Simulation summary

At the DFT (PBEsol) level, GaPtBa (P-6m2) shows a formation energy of -0.72 eV per atom.
According to DFT (PBEsol), HgCd4STe4 (R3m) (+1.6% biaxial strain in the (0001) plane) has a volume of 32.8 Å³ per atom.
At the vdW-DF3-opt1 level, ordered Hf5Zn0.5Cd0.5 (I4/mmm) shows a formation energy of -0.02 eV per atom.
In the lab, Ca3SiO (Pnma) shows a volume of 20.98 Å³/atom (diffraction). At the PET-MAD-S 1.6 (machine-learned potential) level, Ca3SiO (Imma) shows a volume of 20.7 Å³ per atom.
At the DFT (PBEsol) level, AgYSrSeTe2 (Cmcm) shows a transverse speed of sound in a polycrystal of 2.062 km/s and an elastic Debye temperature of 225.9 K.
At the r²SCAN+D3(BJ)+SOC level, HfTiS2Se2 (P-3m1) (at p = 6 GPa) shows a theoretical band gap of 0.00 eV.
According to DFT (PBEsol), MgHfB4 (P6/mmm) (2/2 SL) has a phonon-limited resistivity at 300 K of 8.2 μΩ cm.
According to DFT (PBEsol), NbNi3 (Fmmm) has a density of states within about 0.4 eV of the Fermi level of 0.522 states/eV per atom and a highest zone-centre vibration of the computed cell of 265.7 cm⁻¹.
According to DFT (PBEsol), Cd2Tl3Cl7 (I4/mmm) has a formation energy of -1.04 eV per atom.
At the optB88-vdW level, Ga3ZrHf2 (Cmmm) shows a density of states within about 0.2 eV of the Fermi level of 0.667 states/eV per atom.
According to HSE06 hybrid DFT, ZnLiSr (P4/nmm) (remark: doubtful: it relaxed to a cell whose proportions differ from the given one's by over 8%) has a volume of 28.2 Å³ per atom.
At the DFT (PBEsol) level, ZnAg2GeTe4 (I-42m) (remark: without LO-TO splitting) shows a highest zone-center phonon of 216 cm⁻¹.